First-principles data

Within MACE-MPA-0 (machine-learned potential), BaCaPdO3 (space group #15) is found to have a volume per atom of 16.1 Å^3/atom.

Be2SeTe (space group I-42d) was studied in DFT-PBEsol, where its volume per atom equals 19.4 Å^3/atom.

Within r2SCAN+rVV10, Ca3RhGa3Ge2 (space group P-62m) is found to have a volume per atom of 19.8 Å^3/atom.

SrMg4Ge3 (space group #123) was studied in DFT-PBEsol, where its volume per atom equals 22.4 Å^3/atom.

Within r2SCAN+D3(BJ), IrSF (space group #156) is found to have a volume per atom of 15.3 Å^3/atom.

Within PET-MAD-S 1.6 (machine-learned potential), BaCF (space group C2/m) is found to have a volume per atom of 21.5 Å^3/atom.

SrPdCuGe2 (space group #119) was studied in PET-OMAD-S (machine-learned potential), where its volume per atom equals 18.7 Å^3/atom.

Within DFT-PBEsol, Sn6SiGe3 (space group Imm2) is found to have a volume per atom of 29.1 Å^3/atom.

Within DFT-HSE06, V6CrOs3Ru2 (space group #71) is found to have a volume per atom of 13.0 Å^3/atom.

ScMnRuSi2 (space group #119) was studied in DFT-PBEsol, where its volume per atom equals 14.9 Å^3/atom.

Nb3W (space group R-3m) was studied in DFT-r2SCAN, where its volume per atom equals 17.3 Å^3/atom.

SrMg2Ag4 (space group #139) was studied in PET-OMAD-S (machine-learned potential), where its volume per atom equals 20.6 Å^3/atom.

VPtSe4 (space group C2/m) was studied in rVV10, where its volume per atom equals 21.8 Å^3/atom.

Within MACE-MPA-0 (machine-learned potential), Pd3Rh4PtAg4 (space group #8) is found to have a volume per atom of 15.8 Å^3/atom.

Nb2TaMo6 (space group #12) was studied in PET-OMat-S (machine-learned potential), where its volume per atom equals 16.5 Å^3/atom.

Na2AgAuPb2Se4 (space group P-1) was studied in BEEF-vdW, where its volume per atom equals 29.0 Å^3/atom.

CuAgIn2Sn2Se8 (space group #44) was studied in DFT-HSE06, where its volume per atom equals 25.2 Å^3/atom.

La2Co2GeSi (space group #99) was studied in r2SCAN+rVV10, where its volume per atom equals 20.0 Å^3/atom.

clausthalite (lead selenide) was studied in DFT-r2SCAN, where its volume per atom equals 29.5 Å^3/atom. Experiment gives it a volume of 28.45 Å³/atom (120 K, diffraction).

Ag2HgSiOSe3 (space group #8) was studied in DFT-HSE06, where its volume per atom equals 24.3 Å^3/atom.

Within r2SCAN+D3(BJ), HfSnS3Se (space group #6) is found to have a volume per atom of 23.6 Å^3/atom.

titanium monotelluride (space group #62) was studied in DFT-r2SCAN, where its volume per atom equals 21.6 Å^3/atom. Measurements on TiTe (P63/mmc) find a volume of 20.34 Å³/atom (diffraction).

Y2RhSi2 (space group P4/mbm) was studied in DFT-r2SCAN, where its volume per atom equals 19.1 Å^3/atom.

V4FeCo3Pt2Ni6 (space group #5) was studied in DFT-PBEsol, where its volume per atom equals 11.6 Å^3/atom.

Ta4C2SeS3 (space group #6) was studied in rVV10, where its volume per atom equals 16.8 Å^3/atom.

Within MACE-MPA-0 (machine-learned potential), rock-salt neptunium monoselenide is found to have a volume per atom of 24.3 Å^3/atom.

Within DFT-PBEsol, Y5Bi4S (space group I4/m) is found to have a volume per atom of 28.4 Å^3/atom.

Ag2CuSnSe4 (space group #121) was studied in DFT-r2SCAN, where its volume per atom equals 25.4 Å^3/atom.

Within rev-vdW-DF2, W2SeTe3 (space group #11) is found to have a volume per atom of 24.4 Å^3/atom.

PdNiSn2 (space group P4mm) was studied in DFT-PBEsol, where its volume per atom equals 17.5 Å^3/atom.

Within DFT-r2SCAN, CdSbAsO5 (space group #2) is found to have a volume per atom of 14.3 Å^3/atom.

Cu3AgCd2I8 (space group C2) was studied in DFT-HSE06, where its volume per atom equals 35.7 Å^3/atom.